{"compound": "Mg4Al6O12S", "space_group": "I-43m", "method": "SevenNet-l3i5+D3(BJ) (machine-learned potential)", "GH [GPa]": 39.94, "VRH-averaged elastic modulus E [GPa]": 105.5, "elastic tensor component C11 [GPa]": 136.0, "elastic tensor component C12 [GPa]": 78.70, "elastic tensor component C44 [GPa]": 49.89, "isotropic Poisson ratio (VRH)": 0.320}
{"compound": "BaSrHf2O6", "space_group": "P4/mmm", "system": "+3% biaxial strain in the (110) plane, other dimensions held", "method": "HSE06@PBE", "calculated band gap [eV]": 5.16}
{"compound": "alpha-NaAlO2", "method": "GLLB-SC", "remark": "doubtful", "hole effective mass (harmonic mean over directions) [m₀]": 1.339}
{"compound": "Ce1 O1 Te1", "space_group": "F-43m, No. 216", "method": "DFT (LDA)", "remark": "doubtful", "average high-frequency dielectric constant": 17.45, "n∞ (orientational average)": 4.177}
{"compound": "HfTiSi2", "space_group": "Pmc21", "system": "-1.5% biaxial strain in the (001) plane", "method": "DFT (PBE)", "V/N [A^3/atom]": 15.9}
{"compound": "Ca1 Mg1 O8 Pt6", "space_group": "Pm-3, No. 200", "method": "DFT (PBE)", "density [g/cm³]": 11.49, "mean NN distance [Å]": 2.117, "lattice constant a [Å]": 5.818, "average distance from the Mg site to its 8 nearest neighbors [Å]": 2.398}
{"compound": "S2 W1", "space_group": "P6_3/mmc, No. 194", "system": "+3% biaxial strain in the (0001) plane", "lab value": "unstrained S2 W1 (P63/mmc): smallest direct gap 1.97 eV (spectroscopic ellipsometry)", "method": "r2SCAN+D3(BJ)-ATM", "calculated direct gap Eg,dir [eV]": 1.524}
{"compound": "Y3Au4", "space_group": "R-3", "method": "DFT (PBEsol)", "mean density of states in a window of roughly ±0.4 eV centred on EF [states/eV per atom]": 0.593}
{"compound": "ordered In0.5Ga0.5S0.5Te0.5", "space_group": "Pmn2_1, No. 31", "system": "+3% uniaxial strain along [100]", "method": "DFT (PBEsol)", "hole effective mass (harmonic mean over directions) [m₀]": 0.414, "strain energy Es [meV/atom]": 3.933, "uniaxial stress (tension positive) [GPa]": 1.698}
{"compound": "A15 Ta3Ge", "method": "DFT (PBE)", "heat of formation [eV/atom]": -0.15}
{"compound": "N2 Sr2 Zn1", "space_group": "I4/mmm, No. 139", "system": "-2% biaxial strain in the (100) plane", "method": "GLLB-SC", "remark": "doubtful", "hole effective mass (harmonic mean over directions) [m₀]": 0.971}
{"compound": "Ba2 Te4 Zr1", "space_group": "I4/mmm, No. 139", "system": "-1.6% biaxial strain in the (001) plane", "method": "DFT (PBEsol)", "strain energy Es [meV/atom]": 5.518, "half-trace of the in-plane stress tensor (compression negative) [GPa]": -1.433}
{"compound": "F2 Ge1", "space_group": "P2_12_12_1, No. 19", "system": "+1% biaxial strain in the (100) plane", "method": "rev-vdW-DF2", "calculated direct gap Eg,dir [eV]": 4.381}
{"compound": "K1 Ni2 Se2", "space_group": "I4/mmm, No. 139", "system": "+1% biaxial strain in the (001) plane", "method": "PET-MAD-S 1.6 (machine-learned potential)", "strain energy Es [meV/atom]": 0.649, "half-trace of the in-plane stress tensor (compression negative) [GPa]": 0.508}
{"compound": "Y2TlAs3", "space_group": "P-6m2", "method": "PET-MAD-S 1.6 (machine-learned potential)", "remark": "without LO-TO splitting", "highest Γ-point phonon frequency [cm⁻¹]": 193}
{"compound": "CoNi2Cu2", "space_group": "R3m", "method": "PET-OMat-S (machine-learned potential)", "elastic tensor component C44 [GPa]": 62.34, "isotropic Poisson ratio (VRH)": 0.312, "speed of sound (longitudinal, polycrystalline) [km/s]": 5.570, "transverse acoustic velocity vT in polycrystalline form [km/s]": 2.911, "elastic-constant Debye temperature TD [K]": 434.1}
{"compound": "ordered Si0.5Sn0.5", "space_group": "P6_3mc, No. 186", "system": "-0.5% biaxial strain in the (0001) plane", "method": "optB88-vdW", "strain energy Es [meV/atom]": 0.636, "half-trace of the in-plane stress tensor (compression negative) [GPa]": -0.710}
{"compound": "ordered Mg0.5Cd0.5SnP2", "space_group": "I-4, No. 82", "system": "+3% biaxial strain in the (001) plane", "method": "HSE06@PBE", "calculated direct gap Eg,dir [eV]": 1.377}
{"compound": "Ag1 In4 Pt1", "space_group": "P4/mmm, No. 123", "method": "SevenNet-l3i5 (machine-learned potential)", "V/N [A^3/atom]": 24.4}
{"compound": "Ir3ZnN", "space_group": "Pm-3m", "method": "RPBE", "mean density of states in a window of roughly ±0.2 eV centred on EF [states/eV per atom]": 0.778}
{"compound": "Ge2Sb2S5", "space_group": "Cm", "method": "DFT (PBE)", "V/N [A^3/atom]": 25.6}
{"compound": "Al1 B7 P8", "space_group": "Imm2, No. 44", "system": "at 0.5 GPa", "method": "GFN1-xTB (tight binding)", "mean density of states in a window of roughly ±0.4 eV centred on EF [states/eV per atom]": 0.103}
{"compound": "Na1 S1", "space_group": "F-43m, No. 216", "method": "revPBE", "remark": "doubtful: it includes the strain energy of another functional's geometry", "energy relative to the P-62m phase [meV/atom]": 707.4}
{"compound": "In2GaSb3", "space_group": "Imm2", "method": "PET-OMat-S (machine-learned potential)", "softest optical mode frequency at q = 0 (negative if unstable) [cm⁻¹]": 36.20}
{"compound": "ordered PbHf0.5Ti0.5O3", "space_group": "P4mm, No. 99", "method": "DFT (PBEsol)", "hole effective mass (harmonic mean over directions) [m₀]": 0.508, "GH [GPa]": 52.93, "VRH-averaged elastic modulus E [GPa]": 139.8, "elastic tensor component C11 [GPa]": 266.7, "elastic tensor component C12 [GPa]": 92.08}
{"compound": "Co2 Pt1 Si6", "space_group": "Immm, No. 71", "method": "PW91", "V/N [A^3/atom]": 14.2}
{"compound": "W3MoO8", "space_group": "P-6m2", "method": "rVV10", "density [g/cm³]": 9.161, "mean NN distance [Å]": 2.063, "lattice constant a [Å]": 2.856, "c-axis lattice parameter [Å]": 19.90, "average distance from the O site to its 3 nearest neighbors [Å]": 2.063}
{"compound": "Hf1 Nb1 O4", "space_group": "R-3m, No. 166", "method": "SevenNet-l3i5 (machine-learned potential)", "heat of formation [eV/atom]": -2.85}
{"compound": "Ba1 Ga2 Li2", "space_group": "I4/mmm, No. 139", "method": "DFT (PBEsol)", "heat of formation [eV/atom]": -0.29}
{"compound": "Cd3 Se2 Te1", "space_group": "Cmc2_1, No. 36", "method": "PET-OMAD-S+D3(BJ) (machine-learned potential)", "V/N [A^3/atom]": 29.0}
{"compound": "MgCd2O3", "space_group": "P3m1", "method": "DFT (PBE)", "GH [GPa]": 23.99, "VRH-averaged elastic modulus E [GPa]": 66.40, "elastic tensor component C11 [GPa]": 129.9, "elastic tensor component C12 [GPa]": 70.35, "elastic tensor component C13 [GPa]": 72.63}
{"compound": "Sb", "space_group": "Pm-3m, No. 221", "lab value": "volume 31.55 Å³/atom (diffraction)", "method": "DFT (r2SCAN)", "V/N [A^3/atom]": 29.6}